{"compound": "LuNiZn4", "space_group": "P-6m2, No. 187", "method": "MACE-MPA-0 (machine-learned potential)", "enthalpy of formation [eV/atom]": -0.3}
{"compound": "TlHCl", "space_group": "I4/mmm, No. 139", "method": "DFT (PBEsol)", "elastic tensor component C11 [GPa]": 17.23, "elastic tensor component C12 [GPa]": 11.17, "elastic tensor component C13 [GPa]": -2.22, "elastic tensor component C33 [GPa]": 6.06, "elastic tensor component C44 [GPa]": -0.23}
{"compound": "WPt5", "space_group": "P-62m, No. 189", "system": "+3% uniaxial strain along [1-100], other dimensions held", "method": "SevenNet-0 (machine-learned potential)", "lowest optical phonon frequency at Γ (imaginary shown as negative) [cm^-1]": 53.06}
{"compound": "trirutile magnesium tantalate", "method": "r2SCAN meta-GGA", "static ε_r": 31, "experimental value": "static permittivity 30.5 (powder, microwave dielectric measurement)"}
{"compound": "Hg4ZnSe2Te3", "space_group": "R3m, No. 160", "system": "-2% biaxial strain in the (11-20) plane", "method": "LC-ωPBE+SOC", "strain energy E_s [meV per atom]": 7.389, "mean biaxial stress (tension positive) [GPa]": -1.997}
{"compound": "ZnSiN2 (zinc silicon nitride)", "space_group": "R-3m, No. 166", "method": "PET-OMAD-S+D3(BJ) (machine-learned potential)", "bulk elastic modulus [GPa]": 265}
{"compound": "tetragonal scheelite bismuth vanadate", "system": "+1.5% biaxial strain in the (110) plane", "method": "DFT (PBEsol)", "static ε_r": 72, "experimental value": "unstrained BiVO4 (C2/c): static permittivity 68 (ceramic, microwave frequency)"}
{"compound": "MgLu2O4", "space_group": "Imma", "method": "PET-OMAD-S (machine-learned potential)", "remark": "without LO-TO splitting", "ω_max(Γ) [cm^-1]": 607}
{"compound": "wurtzite BeS", "space_group": "P63mc", "system": "at 3 GPa", "method": "PET-OMat-S (machine-learned potential)", "lowest optical phonon frequency at Γ (imaginary shown as negative) [cm^-1]": 157.1, "directionally averaged lattice thermal conductivity κ_L at 300 K [W/mK]": 159.1, "κ_ph(300 K) perpendicular to the c axis [W/mK]": 164.5, "lattice thermal conductivity κ_L along c at 300 K [W/mK]": 148.2, "orientation-averaged phonon thermal conductivity at 300 K for isotopically pure material [W/mK]": 172.3}
{"compound": "InGa2N3", "space_group": "Imm2, No. 44", "method": "r2SCAN meta-GGA", "V/N [Å3/atom]": 13}
{"compound": "half-Heusler TiNiSn", "space_group": "F-43m", "method": "rSCAN", "calculated direct band gap [eV]": 1.369}
{"compound": "BaB2HfO6", "space_group": "R-3, No. 148", "system": "+2% uniaxial strain along [11-20]", "method": "DFT (PBEsol)", "calculated direct band gap [eV]": 4.654}
{"compound": "HfPtPdCu", "space_group": "I-4m2, No. 119", "method": "DFT (PBEsol)", "enthalpy of formation [eV/atom]": -0.8}
{"compound": "Cd2I3Cl3", "space_group": "C2", "method": "HSE06 hybrid DFT", "aggregate shear-wave velocity V_S [km/s]": 0.668, "Debye temperature from elastic constants [K]": 60.87}
{"compound": "CaHfGa", "space_group": "P4/nmm, No. 129", "method": "HSE12s+SOC", "calculated band gap [eV]": 0.0}
{"compound": "Na3LiBr4", "space_group": "Pm-3m, No. 221", "method": "PET-OMAD-S (machine-learned potential)", "Debye temperature from elastic constants [K]": 227.2}
{"compound": "rhombohedral tungsten disulfide", "system": "-1.6% uniaxial strain along [1-100]", "method": "rVV10", "lowest optical phonon frequency at Γ (imaginary shown as negative) [cm^-1]": 280.5}
{"compound": "Li2SiSSe2", "space_group": "Cmc2_1, No. 36", "method": "PBEsol+D3", "V/N [Å3/atom]": 21}
{"compound": "TiNbSb", "space_group": "I4mm, No. 107", "method": "DFT (PBEsol)", "enthalpy of formation [eV/atom]": -0.4}
{"compound": "ScSn2NbO6", "space_group": "Amm2, No. 38", "method": "PET-OMAD-S (machine-learned potential)", "bulk elastic modulus [GPa]": 98}
{"compound": "Pd3In", "space_group": "Pm-3m, No. 221", "system": "-1.5% biaxial strain in the (111) plane", "method": "HSE06 hybrid DFT", "remark": "without LO-TO splitting", "ω_max(Γ) [cm^-1]": 207}
{"compound": "MgRh2Al", "space_group": "Fm-3m, No. 225", "method": "r2SCAN meta-GGA", "density of states N(E) averaged over approximately E_F ± 0.2 eV [states/eV per atom]": 0.265, "average electron speed at the Fermi level [10⁵ m/s]": 8.817, "VRH shear modulus G [GPa]": 100.1, "Young's modulus (Voigt–Reuss–Hill average) [GPa]": 252.0, "elastic tensor component C11 [GPa]": 308.2, "elastic tensor component C12 [GPa]": 107.4}
{"compound": "GaPS2Se2", "space_group": "P1, No. 1", "system": "on the lattice of AlPS2Se2", "method": "r2SCAN meta-GGA", "avg. NN distance r_NN [Å]": 2.146, "mean distance d_avg of the 4 nearest atoms from the Ga site [Å]": 2.364}
{"compound": "Na3LiSn2O6", "space_group": "P1, No. 1", "method": "r2SCAN meta-GGA", "V/N [Å3/atom]": 14}